Computed values

## V₇ZnO₁₂ (vanadium zinc oxide) in P1̄
PBE+U results
cell volume per atom: 10.6 Å3/atom

## Ge₄SiC₃ in P3m1
GGA-PBE results
cell volume per atom: 15.7 Å3/atom

## Sr₂BiNbO₆ (strontium bismuth niobium oxide) in P4/mmm
MACE-MPA-0 (machine-learned potential) results
cell volume per atom: 15.6 Å3/atom

## LaLuY₂O₆ (lanthanum lutetium yttrium oxide) in P3m1
MACE-MPA-0 (machine-learned potential) results
cell volume per atom: 14.2 Å3/atom

## ordered Sn₀.₅Ge₀.₅ in F4̄3m
GFN1-xTB (tight binding) results
cell volume per atom: 28.3 Å3/atom

## CuInO2 in P4mm, at 2 GPa
GGA-PBE results
cell volume per atom: 12.5 Å3/atom
observed: CuInO2 (R-3m) at ambient pressure: volume = 13.60 Å³/atom (diffraction)

## YNiCu intermetallic in Imma
MACE-MPA-0 (machine-learned potential) results
cell volume per atom: 16.2 Å3/atom

## HfPbO₂S in P4/mmm, under 15 GPa
GGA-PBE results
cell volume per atom: 16.0 Å3/atom

## Sn₃Ti₃P₈ (tin titanium phosphide) in P6̄, under 1 GPa
GGA-PBEsol results
cell volume per atom: 22.8 Å3/atom

## WCoGe (tungsten cobalt germanide) in P6̄2m
PET-OMat-S (machine-learned potential) results
cell volume per atom: 13.5 Å3/atom

## CaIn₂ intermetallic in P6₃/mmc
GGA-PBEsol results
cell volume per atom: 26.1 Å3/atom

## SnSi₅ (tin silicide) in C2/m, biaxial ε∥ = +1.5%, (100) plane
GFN1-xTB (tight binding) results
cell volume per atom: 23.8 Å3/atom